DFT results

## monoclinic Y6AsN2S2 in C2/m, No. 12
hybrid DFT (HSE06) results
DOS within ~0.4 eV of E_F: 0.319 states/eV per atom

## cubic LaRh4Hg in F-43m, No. 216
MACE-MPA-0 (machine-learned potential) results
volume per atom: 18.6 Å3/atom

## HfTiS4 in C2/m
r²SCAN+rVV10 results
remark: doubtful
electron effective mass m*: 0.58 mₑ

## tetragonal U2Pt2In in P42/mnm, No. 136
DFT-PBEsol results
net magnetic moment μ: 0.62 μ_B/atom

## tetragonal Mg2Au3Bi in P4/mmm, No. 123
hybrid DFT (HSE06) results
remark: doubtful: it includes the strain energy of another functional's geometry
E_form: -0.36 eV atom⁻¹

## hexagonal Ti5Si3O in P63/mcm, No. 193, neutral O vacancy, 36-atom supercell
DFT-PBEsol results
DOS within ~0.4 eV of E_F: 0.572 states/eV per atom

## Cd2SnO4 in Pbam, V substituting for Sn, 1 in 4
HISS results
calculated largest spacing between adjacent energy levels near the Fermi level: 3.431 eV
calculated energy gap between occupied and unoccupied states: 3.431 eV
M_tot per cell: 1 μ_B
max. atomic spin moment m_s: 0.859 μ_B

## L12 FePd3 in Pm-3m, Zr substituting for Fe, 1 in 8
DFT-PBEsol results
a: 3.848 Å
average nearest-neighbor distance at the 12-coordinate dopant site: 2.761 Å
change in cell volume per atom: 1.719 %

## TiFe2Al5 in I4/mmm, (100) surface, 7.8 Å film
DFT-PBEsol results
γ_surf: 2.11 J/m²

## tetragonal Ta2Ru3Co3 in P4mm, No. 99, neutral Ru vacancy (next to 4 Co, 4 Ru and 4 Ta), 32-atom supercell
MVS results
DOS within ~0.4 eV of E_F: 1.152 states/eV per atom

## orthorhombic Hf3NbCN2 in Imm2, No. 44, (010) surface plane, 4.5 Å thick
GAM results
DOS within ~0.2 eV of E_F: 0.466 states/eV per atom

## Sb2CrS6 in C2/m, sheet, 1 layer
DFT (r2SCAN) results
DOS within ~0.2 eV of E_F: 0.384 states/eV per atom
DOS spin polarization near E_F: -22.48 %
max. atomic spin moment m_s: 2.742 μ_B

## MgMnAu14 in P4/mmm, neutral O interstitial, 32-atom cell
HSEsol results
remark: doubtful: the result may have an error that comes from the set-up or the analysis
max. atomic spin moment m_s: 4.518 μ_B

## Nb4N5 in I4/m, (110) surface, 19.3 Å film
WC results
DOS within ~0.2 eV of E_F: 0.220 states/eV per atom

## NbTa5W3 in Imm2
DFT (r2SCAN) results
density ρ: 16.54 g/cm³
average nearest-neighbour interatomic distance: 2.785 Å
a: 3.244 Å
lattice parameter b: 9.747 Å
unit-cell parameter c: 9.839 Å
mean nearest-neighbour (NN) distance of tungsten for a coordination number of 8: 2.787 Å

## Ti3Nb3Co7 in R3m, neutral Co vacancy (site 3 of 3), 52-atom cell, from the pure elements
PET-OMat-S (machine-learned potential) results
E_f: 2.07 eV

## tetragonal K4InBr5 in I4/m, No. 87, (001) surface plane, 13.1 Å thick
r²SCAN+D4 results
ionization energy: 5.15 eV

## rhombohedral MgNi4Ga3 in R-3m, No. 166, (10-10) surface plane, 3.6 Å thick
r²SCAN+rVV10 results
calculated electronic band gap: 0.00 eV

## rhombohedral NiCu in R-3m, No. 166, (10-11) surface plane, 8.5 Å thick
DFT (r2SCAN) results
average nearest-neighbour interatomic distance: 2.431 Å
vertical distance between the film's topmost and bottommost nuclei: 7.923 Å
shortest nearest-neighbor distance: 2.387 Å

## orthorhombic Y2Sc6Sb3As5 in Imm2, No. 44
SevenNet-l3i5 (machine-learned potential) results
volume per atom: 23.7 Å3/atom

## L12 TaRh3 in Pm-3m, No. 221, Bi incorporated on the Ta sublattice, 1-in-8 replacement
DFT-PBEsol results
ΔE_sub: 2.49 eV

## tetragonal Nb3In in P4/mmm, No. 123
HSE12s results
calculated electronic band gap: 0.00 eV
experiment: Nb3In (Pm-3n): band gap = 0 eV (a metal, no gap)

## GeSeTe in P3m1, sheet, 1 layer
r²SCAN+D3(BJ) results
E_form: 0.07 eV atom⁻¹

## SnPt3S8, neutral S vacancy (site 2 of 4) in a sheet, relative to the pure elements, supercell of 36 atoms
DFT-PBEsol results
E_f: 2.07 eV